Calculated properties

GGA-PBE predicts that Sb substituting for Mg in MgZnSiGeO6 in R3 (1 in 4) has a lattice parameter a of 4.973 Å, a unit cell dimension c of 14.40 Å, an average distance from the dopant site to its 6 nearest neighbors of 2.303 Å and a change in average atomic volume of 6.237 %. GGA-PBEsol predicts that monoclinic dicopper tin trisulfide has a lattice parameter a of 6.606 Å, a cell parameter along the b axis of 11.44 Å, a unit cell dimension c of 6.629 Å, a crystallographic density Dx of 4.817 g/cc, an average nearest-neighbour interatomic distance of 2.299 Å and a lattice angle β of the conventional cell of 109.7 °. Experimentally, Cu2SnS3 (Cc) has a = 6.653, b = 11.537, c = 6.665 Å (single crystal, single-crystal X-ray diffraction, on the paper's own axes) and a density of 4.708 g/cm³ (monoclinic, X-ray density). GGA-PBE predicts that Heusler VMn2Al in Fm-3m (remark: doubtful) has a lattice parameter a of 5.812 Å. Experimentally, it has a = 5.875 Å (L21). GGA-PBE gives a (100) film of Al4Ti (≈11-Å-thick layer, film plane {210} in the underlying cubic frame) a lattice parameter a of 3.279 Å, a cell parameter along the b axis of 6.842 Å, an average nearest-neighbour interatomic distance of 2.728 Å and an out-of-plane distance between the outermost atoms of 10.04 Å.